DFT results

[DFT (r2SCAN)] LiMn₂RuO₆ (space group R3, No. 146): volume = 9.8 Å^3/atom
[DFT (r2SCAN)] La₂Ni₁₂Zn₂Al₃ (space group R32, No. 155): volume = 13.5 Å^3/atom
[DFT (PBE)] NaCr2F6 (space group P-31c): volume = 12.3 Å^3/atom
[DFT (r2SCAN)] TiMnBe (space group Imma, No. 74): volume = 12.6 Å^3/atom
[DFT (r2SCAN)] OsO₂ (space group P2₁/c, No. 14): volume = 10.5 Å^3/atom [measured: OsO2 (P42/mnm): volume 10.75 Å³/atom (diffraction)]
[r2SCAN+rVV10] Mn₃Rh₃IrSb (space group R3m, No. 160): volume = 14.6 Å^3/atom
[DFT (r2SCAN)] YCo4Ni (space group P63/mmc): volume = 13.7 Å^3/atom
[DFT (r2SCAN)] NaCdAs (space group P6₃/mmc, No. 194): volume = 24.3 Å^3/atom [measured: NaCdAs (Pnma): volume 22.71 Å³/atom (diffraction)]
[DFT (r2SCAN)] KRhF₄ (space group Cmcm, No. 63): volume = 15.7 Å^3/atom
[r2SCAN+rVV10] BaGa₂SiS₆ (space group P1, No. 1): volume = 22.7 Å^3/atom
[r2SCAN+rVV10] KNa₂BiF₆ (space group Pmn2₁, No. 31): volume = 13.4 Å^3/atom
[DFT (r2SCAN)] SiP2O7 (space group R-3): volume = 11.6 Å^3/atom [measured: SiP2O7 (P21/c): volume 10.88 Å³/atom (diffraction)]
[DFT (r2SCAN)] HfMoSn₄ (space group F222, No. 22): volume = 22.6 Å^3/atom
[DFT (r2SCAN)] EuIrGe₂ (space group Cmcm, No. 63): volume = 20.5 Å^3/atom
[HSEsol] ZnAlSbTe (space group Pmm2): volume = 28.4 Å^3/atom
[r2SCAN+U] CsFeTiO₄ (space group Cm, No. 8): volume = 20.8 Å^3/atom
[hybrid DFT (HSE06)] K3Cu3As2 (space group R-3m): volume = 25.3 Å^3/atom
[r2SCAN+rVV10] POBrF₂ (space group Pnma, No. 62): volume = 18.6 Å^3/atom
[r2SCAN+rVV10] ZrVF₆ (space group Fm-3m, No. 225): volume = 16.7 Å^3/atom [measured: volume 16.74 Å³/atom (diffraction)]
[DFT (r2SCAN)] Ca2BN2(N3) (space group Pmmm): volume = 14.5 Å^3/atom
[DFT (r2SCAN)] CuFeS₂ (space group P-42m, No. 111): volume = 18.4 Å^3/atom [measured: CuFeS2 (I-42d): volume 18.22 Å³/atom (diffraction)]
[DFT (r2SCAN)] LiCr₅Se₈ (space group C2/m, No. 12): volume = 20.4 Å^3/atom
[hybrid DFT (HSE06)] BaAl₂Se₂S₂ (space group C2, No. 5): volume = 27.5 Å^3/atom
[DFT (r2SCAN)] NaCaP (space group F-43m, No. 216): volume = 25.6 Å^3/atom